Computed values

When GeSi$_{2}$ [Cm] ([010] axis strained uniaxially by +2%) is calculated with HSE06@PBE, the calculated smallest direct gap is 1.092 eV.
We ran GLLB-SC on orthorhombic ZnGeN2 [Pna21] and found that its calculated smallest direct gap is 2.777 eV. In experiments on it, the band gap is 3.4 eV (beta-NaFeO2-type orthorhombic, powder, UV-vis diffuse reflectance).
When ordered Ga$_{0.75}$Al$_{0.25}$N [P$\bar{4}$3m] is calculated with RPBE, the calculated smallest direct gap is 1.944 eV. Measurements on Ga0.75Al0.25N (alloy, P63mc) find a band gap of 3.95 eV (film, 106 nm, 300 K, spectroscopic ellipsometry).
We ran PBEsol on GaAlAsSb [R3m] (under biaxial strain of -2% in the (10$\bar{1}$0) plane) and found that its calculated smallest direct gap is 0.361 eV.